Simulation summary

## CaS2C2O6F6 (R-3), +2.4% biaxial strain in the (0001) plane
HSE06+D3(BJ) results
computed direct band gap: 8.604 eV

## CdGaPSe (R3m)
M06-SX results
computed direct band gap: 1.615 eV

## Ge3PbC6 (R3m)
GFN1-xTB (tight binding) results
V/N: 12.0 A^3/atom

## SrMgZn2Ga2 (P-3m1)
PET-OMat-S (machine-learned potential) results
heat of formation: -0.29 eV atom⁻¹

## Ba3SSe2 (Immm)
PET-OMAD-S (machine-learned potential) results
lowest zone-center optical phonon frequency (negative if imaginary): 65.67 1/cm

## WPd7 (I4/mmm)
vdW-DF3-opt1 results
density of states within about 0.2 eV of the Fermi energy: 0.753 states/eV per atom

## Kr (P63/mmc), at 0.5 GPa
HSE06+D3 results
lattice parameter a: 4.043 Å
lattice constant c: 6.596 Å
theoretical density: 2.981 g/cm^3
average nearest-neighbor distance ⟨d_NN⟩: 4.040 Å
distance from krypton to the closest atom in its first coordination shell: 4.040 Å
longest Kr bond length in the first coordination shell: 4.043 Å
experiment: Kr (P63/mmc): a = 4 Å (film, 26 K); Kr (solid, Fm-3m) at ambient pressure: density = 2.801 g/cm³ (solid at melting point)

## Mg2HgCdTe4 (P3m1)
WC results
conduction-band effective mass: 0.07 m_e

## C7H12Cl6N6O6 (C2), at 1 GPa
r2SCAN+D3(BJ) results
longest C bond length in the first coordination shell: 1.788 Å
ΔV/V_0: -5.254 %

## CI4 (Cmc21)
HSE06+D3 results
computed band gap E_g: 2.61 eV

## FeAg2 (Pnma), on the lattice of FePd2
DFT (LDA) results
density of states within about 0.4 eV of the Fermi energy: 0.672 states/eV per atom
degree of spin polarisation around E_F: -52.78 %
highest spin magnetic moment among all atomic sites: 2.601 μ_B

## Mn2SnPb3 (Fmm2), +1.2% biaxial strain in the (001) plane
DFT (r2SCAN) results
net magnetization: 1.21 μB/atom

## alpha-La2WO6
DFT (PBEsol) results
conduction-band effective mass: 1.41 m_e

## VMoO2 (R-3m)
DFT (PBEsol) results
lattice parameter a: 2.695 Å
lattice constant c: 19.75 Å
theoretical density: 7.174 g/cm^3
average nearest-neighbor distance ⟨d_NN⟩: 2.005 Å

## TlPbI3 (Cmcm), +1.2% biaxial strain in the (001) plane
LAK results
remark: doubtful
harmonic mean of the directional hole effective masses: 0.787 m_e

## Pt5Cd (Cmmm)
rVV10 results
remark: doubtful: it includes the strain energy of another functional's geometry
heat of formation: -0.11 eV atom⁻¹